Simulation summary

When NbIr (P4/mmm) is measured, the Young's modulus is 268 GPa (L1_0). SCAN gives CuAu-type NbIr a modulus of elasticity in shear (isotropic) of 115 GPa, an E (polycrystalline average) of 304 GPa, a Poisson coefficient ν in the isotropic approximation of 0.326, an elastic constant C11 of 470 GPa, an elastic constant C12 of 170 GPa and an elastic constant C13 of 212 GPa.

When ZrN (Fm-3m) is measured, the shear modulus is 160 GPa, the Young's modulus is 510 GPa (fcc), the Poisson's ratio is 0.25, the C11 is 471 GPa (rock salt) and the C12 is 88 GPa (295 K, neutron scattering). vdW-DF3-opt2 gives B1 zirconium nitride a modulus of elasticity in shear (isotropic) of 155 GPa, an E (polycrystalline average) of 388 GPa, a Poisson coefficient ν in the isotropic approximation of 0.253, an elastic constant C11 of 568 GPa, an elastic constant C12 of 109 GPa and an elastic constant C13 of 109 GPa.